Calculated properties

formula & space group & system & method & remark & result & lab value \\
\hline
Hf1 Rh6 V1 & P4/mmm & - & r²SCAN & - & reflectivity at 450 nm 64 %; reflectivity at 550 nm 70 %; reflectivity at 633 nm 71 %; reflectivity at 650 nm 71 % & - \\
Eu2 Ga4 Ni1 Pd1 & Amm2 & - & r²SCAN & - & magnetization 1.05 T; spin polarisation at the Fermi level 43 % & - \\
Ir1 Ni2 & Cm & - & r²SCAN & - & density of states at the Fermi level 1.14 per eV per atom & - \\
Ca1 Pb1 Se2 & P4/mmm & - & r²SCAN+rVV10 & - & shortest Ca–Se bond length 3.02 Å; shortest Pb–Se bond length 3.02 Å & - \\
Cs2ThTe3 & C2/m & - & r²SCAN+rVV10 & - & mn* at 4° to the bc-plane normal 1.0 m_0; electron mass parallel to the b-axis 1.2 m_0; electron effective mass at 4° from the c axis 1.5 m_0 & - \\
Gd2OSe2 & Pnma & - & r²SCAN & - & Se 4p PDOS per atom integrated over occupied states 4.7; mean energy of the filled selenium 4p states measured from the valence band edge -1.73 eV & - \\
B4 Dy1 Ru4 & I4₁/acd & - & r²SCAN & - & elastic modulus c11 433 GPa; elastic modulus c12 160 GPa; elastic modulus c13 181 GPa; elastic modulus c33 420 GPa; elastic modulus c44 117 GPa; elastic modulus c66 94.7 GPa & - \\
K2 O3 Te1 & P3̄ & - & r²SCAN & - & O 2p PDOS per atom integrated over occupied states 5.1; mean energy of the filled oxygen 2p states measured from the valence band edge -1.66 eV & - \\
As1 At2 Ba3 & C2/m & - & r²SCAN+rVV10 & - & Ba 5p PDOS per atom integrated over occupied states 5.9; barium 5p band centre (filled states only, Fermi level at zero) -14.94 eV; As 4s PDOS per atom integrated over occupied states 1.8; arsenic 4s band centre (filled states only, Fermi level at zero) -10.23 eV; As 4p PDOS per atom integrated over occupied states 5.0; arsenic 4p band centre (filled states only, Fermi level at zero) -2.31 eV & - \\
Cl12 Cs4 Pb1 Sn3 & Im3̄m & Mössbauer signal from 119Sn nuclei & r²SCAN+rVV10 & - & isomeric shift of Sn referred to CaSnO₃ or SnO₂ 4.21 mm/s; quadrupole splitting (QS) at the Sn site -0.01 mm/s; electric field gradient Vzz at Sn 0.094 ×10²¹ V/m²; EFG asymmetry parameter η at the Sn site 0.00 & - \\
As3 S2 Sn1 Y6 & C2/m & - & r²SCAN & - & Y 4d PDOS per atom integrated over occupied states 2.0; Sn 5s PDOS per atom integrated over occupied states 1.3; tin 5s band centre (filled states only, Fermi level at zero) -7.41 eV; Sn 5p PDOS per atom integrated over occupied states 3.2; tin 5p band centre (filled states only, Fermi level at zero) -1.65 eV; As 4s PDOS per atom integrated over occupied states 1.5 & - \\
Co2 Ge2 Pd1 & P4/mbm & - & r²SCAN & - & absorption cross section per particle volume (C_abs/V) for a small sphere immersed in water, 400 to 700 nm 16 μm²/μm³; absorption cross section per particle volume (C_abs/V) for a small sphere immersed in water, 700 to 1350 nm 6.6 μm²/μm³ & - \\
Ca3Ag2Al9 & Immm & - & r²SCAN & - & average Bader charge of Ca 1.32 e; average Bader charge of Ag -1.22 e; average Bader charge of Al -0.17 e & - \\
Mg1 Pd1 Te1 & Pnma & - & r²SCAN & - & Pd 4d PDOS per atom integrated over occupied states 9.5; palladium 4d band centre (filled states only, Fermi level at zero) -3.50 eV; Te 5s PDOS per atom integrated over occupied states 1.8; tellurium 5s band centre (filled states only, Fermi level at zero) -12.53 eV; Te 5p PDOS per atom integrated over occupied states 4.9; tellurium 5p band centre (filled states only, Fermi level at zero) -4.10 eV & - \\
Au3 Ni1 Y2 & Pmm2 & - & r²SCAN & - & E_f -0.7 eV atom⁻¹ & - \\
Ge2 Ir1 Pt1 & Pmn2₁ & - & r²SCAN & - & ε′(633 nm) 13; imaginary part of the relative permittivity at 633 nm 20 & - \\
In3 Pt2 & P3̄m1 & - & r²SCAN & - & absorption cross section per particle volume (C_abs/V) for a small sphere immersed in water, 400 to 700 nm 13 μm²/μm³; absorption cross section per particle volume (C_abs/V) for a small sphere immersed in water, 700 to 1350 nm 6.5 μm²/μm³ & - \\
Ca2 Cu1 N1 & Cmcm & - & r²SCAN & - & reflectivity at 450 nm 42 %; reflectivity at 550 nm 39 %; reflectivity at 633 nm 46 %; reflectivity at 650 nm 48 % & - \\
Ag3 Ca3 P2 Si1 & P6̄2m & - & r²SCAN & - & incompressibility 72 GPa & - \\
Bi1 Br1 Se1 & P6₃mc & - & HSE & - & calculated minimum direct band gap 1.88 eV; calculated band gap including spin-orbit coupling 0.97 eV; calculated smallest direct gap including spin–orbit coupling (SOC) 0.98 eV & Bi1 Br1 Se1 (Pnma): smallest direct gap 1.54 eV (film, room-temperature photoluminescence peak), optical gap 1.5 eV (light polarised E parallel to c) \\
Ga7 N8 Sc1 & Cm & - & GW (G0W0 from r²SCAN) & - & calculated E_gap 3.6 eV & - \\
Ga2 Ta1 & Cmcm & - & r²SCAN & - & D(EF) with spin-orbit interaction 0.32 per eV per atom & - \\
Er2 Li3 Nd1 Se6 & C2/m & - & r²SCAN shifted to the HSE06 gap & 4f levels left out & calculated E_onset − Eg 1.10 eV; direct absorption edge (α = 10 μm⁻¹) 3.50 eV; coefficient of direct absorption for 589 nm light 0.00 per μm; η_max of an ideal 0.5 μm thick solar cell (direct transitions only) 1.4 % & - \\
BaIr2Al9 & P6/mmm & - & r²SCAN & - & average atomic basin volume of barium from Bader analysis 28.2 Å^3; average atomic basin volume of iridium from Bader analysis 43.3 Å^3; average atomic basin volume of aluminum from Bader analysis 13.1 Å^3 & - \\